Calculated properties

With r2SCAN+U+rVV10, we obtain for monoclinic AgFe₂Cl₇ in C2/c a volume of 21.6 Å³ per atom.
With r2SCAN meta-GGA, we obtain for tetragonal CsZnAsSe₄ in I4̄ a volume of 33.8 Å³ per atom.
Calculations on Ti2Re in I4/mmm with r2SCAN meta-GGA yield a volume of 16.0 Å³ per atom.
With r2SCAN+rVV10, we obtain for tetragonal BaLa₂S₄ in I4̄2d a volume of 25.3 Å³ per atom.
With r2SCAN+U, we obtain for NaCaCrF6 in P6322 a volume of 13.5 Å³ per atom.
Calculations on LiCl in P63/mmc (no spin) with r2SCAN meta-GGA yield a volume of 17.2 Å³ per atom. Measurements on LiCl (Fm-3m) find a volume of 17.00 Å³/atom (diffraction).
With r2SCAN meta-GGA, we obtain for hexagonal YCuSn in P6₃/mmc a volume of 21.9 Å³ per atom.
With r2SCAN+rVV10, we obtain for rhombohedral Cs₂HgZnF₆ in R3̄m a volume of 17.6 Å³ per atom.
With r2SCAN meta-GGA, we obtain for triclinic YHfNbO₆ in P1̄ a volume of 12.2 Å³ per atom.
With r2SCAN meta-GGA, we obtain for tetragonal La₂RuOsSi₂ in P4̄m2 a volume of 21.7 Å³ per atom.
With r2SCAN meta-GGA, we obtain for MnPSe4 in I-4 a volume of 26.5 Å³ per atom.
With DFT (PBE), we obtain for LiScO2 in I41/amd a volume of 10.4 Å³ per atom.
With r2SCAN meta-GGA, we obtain for rhombohedral MnCr₂TiS₆ in R3 a volume of 17.7 Å³ per atom.
Calculations on Sc2NiGe in Pnma with DFT (PBE) yield a volume of 18.6 Å³ per atom.
With r2SCAN+U, we obtain for RbNa2NiF6 in P-1 a volume of 13.4 Å³ per atom.
With DFT (PBE), we obtain for orthorhombic SrMgSn in Pnma a volume of 30.0 Å³ per atom. In experiments on it, the volume is 29.35 Å³/atom (diffraction).
Calculations on Ti2TaWC4 in P63/mmc with r2SCAN meta-GGA yield a volume of 10.4 Å³ per atom.
Calculations on HfTaO4 in C2/m with r2SCANh yield a volume of 12.1 Å³ per atom.
With DFT (PBE), we obtain for rhombohedral silver trifluoride (AgF₃) in R3̄c a volume of 16.9 Å³ per atom.
Calculations on monoclinic SrFe₂O₄ in P2₁/m with r2SCAN+U yield a volume of 13.1 Å³ per atom. As measured, SrFe2O4 (P21/c) has a volume of 14.32 Å³/atom (diffraction).
With HSE06 hybrid DFT, we obtain for hexagonal K₇As₃ in P6₃/mmc a volume of 35.4 Å³ per atom.
With r2SCAN meta-GGA, we obtain for cubic MgPtGe in F4̄3m a volume of 18.4 Å³ per atom.
Calculations on orthorhombic TbAg₃Cd₃ in Fmm2 with r2SCAN meta-GGA yield a volume of 20.5 Å³ per atom.
Calculations on monoclinic Na₂Sn₃ in P2₁/m with r2SCAN meta-GGA yield a volume of 32.2 Å³ per atom.